crystal & symmetry & case & experiment & method & remark & result \\
\hline
InY$_3$O$_6$ & Ia-3 & - & - & r2SCAN+rVV10 & - & crystallographic density D$_x$ 5.51 g/cm3; energy relative to the most stable decomposition products 31 meV per atom; cohesive energy of the solid 6.66 eV/atom \\
cubic perovskite HfPbO$_3$ & - & - & HfPbO3 (perovskite, Pbam): band gap 3.4 eV (optical measurement) & hybrid DFT (HSE06) & - & calculated min. direct gap 3.50 eV \\
matlockite-type BaIF & P4/nmm & - & - & hybrid DFT (HSE06) & - & calculated bandgap 4.98 eV \\
GaInZn$_3$O$_6$ & R3m & - & - & DFT (r2SCAN) & - & magnetization M 0.00 μB per atom \\
Sr4V4O11 & Pm & - & - & hybrid DFT (HSE06) & - & largest local moment 1.43 μ_B; saturation magnetic polarisation J$_s$ 0.00 T; energy gain of the FM state over the most stable alternative spin configuration -14 meV per magnetic atom \\
Ga$_3$Fe$_5$(221) surface & Cmmm & - & - & DFT (r2SCAN) & on (221), nearest to Fe & r2SCAN E$_{act}$ for surface dissociation of H$_2$ (gas-phase initial state) 0.01 eV; DFT-r2SCAN transition-state energy for bond cleavage in H$_2$ 0.01 eV \\
defect chalcopyrite Ga$_2$CdSe$_4$ & - & - & smallest direct gap 2.5 eV (photoconductivity), band gap 2.47 eV (powder, 295 K, diffuse reflectance) & hybrid DFT (HSE06) & - & calculated min. direct gap 2.42 eV; calculated E$_g$ (with SOC) 2.27 eV \\
CuIrHf(011) surface & Imma & - & - & DFT (r2SCAN) & - & surface formation energy 2.18 J m-2 \\
CdZn4Te4Se & Imm2 & Ge on Te's site & - & r2SCAN+rVV10, against HSE06's band edges & - & donor level below the CBM 1.76 eV; acceptor ionization energy 0.65 eV; depth of the deepest CTL from the closest band edge 0.85 eV \\
wurtz-kesterite ZnAg$_2$SiS$_4$ & - & - & - & an optimally tuned hybrid (PBE-based, with a spin-orbit correction) & - & calculated direct–fundamental bandgap difference (optimally tuned hybrid functional) 0.11 eV \\
Ta$_3$GeC$_2$ & P6$_3$/mmc & - & - & DFT (r2SCAN) & - & V/N 13.1 Å³/atom \\
ordered Bi$_2$Te$_{0.5}$S$_{2.5}$ & C2/m & - & - & r2SCAN+rVV10 & - & shear modulus μ 16 GPa; modulus of elasticity 41 GPa \\
InAg$_3$F$_6$ & P2$_1$/c & - & - & hybrid DFT (HSE06) & - & calculated bandgap 2.74 eV \\
Cd$_2$PdLa(113) surface & Cmcm & - & - & DFT (r2SCAN) & - & surface formation energy 1.04 J m-2 \\
Pt$_2$Si$_2$Sb & P6$_3$/mmc & neutral Pt vacancy defect (VPt) & - & DFT (r2SCAN) & - & net magnetic moment of the vacancy supercell relative to the pristine supercell 0.00 μ_B \\
tetradymite-type Bi2Te2Se & R-3m & - & band gap 0.26 eV (tetradymite, rhombohedral, powder, 300 K, diffuse reflectance FT-IR) & hybrid DFT (HSE06) & - & calculated min. direct gap 0.57 eV \\
Al$_4$BaS$_7$ & Pmn2$_1$ & - & - & evGW0 & - & calculated bandgap 5.24 eV \\
AcTe & Fm-3m & - & - & r2SCAN+rVV10 & - & enthalpy of formation -1.77 eV/atom \\
NbFe6Ge6 & P6/mmm & double counting: fixed, kelvin: 600 & - & r2SCAN+DMFT at 600 K with a fixed double counting, paramagnetic & - & DMFT bandgap E$_g$ in the PM phase 0.0 eV; largest long-lived local moment along one axis in paramagnetic DMFT 1.15 μ_B \\
BaSc2S4 & Pnma & - & - & DFT (r2SCAN) & - & enthalpy of formation -2.31 eV/atom \\
MgBr$_2$ & R-3m & - & - & r2SCAN+rVV10 & - & bulk elastic modulus 21 GPa \\
AlGd$_3$O(100) surface & Pm-3m & - & - & DFT (r2SCAN) & on the Gd2O side of (100), with the saddle 0.01 eV below the gas & r2SCAN E$_{act}$ for surface dissociation of H$_2$ (gas-phase initial state) 0 eV \\
CuPtZr$_4$ & I422 & - & - & DFT-PBEsol & - & bulk elastic modulus 137 GPa \\
Sn$_2$Co$_{21}$B$_6$ & Fm-3m & - & - & DFT (r2SCAN) & - & enthalpy of formation -0.08 eV/atom \\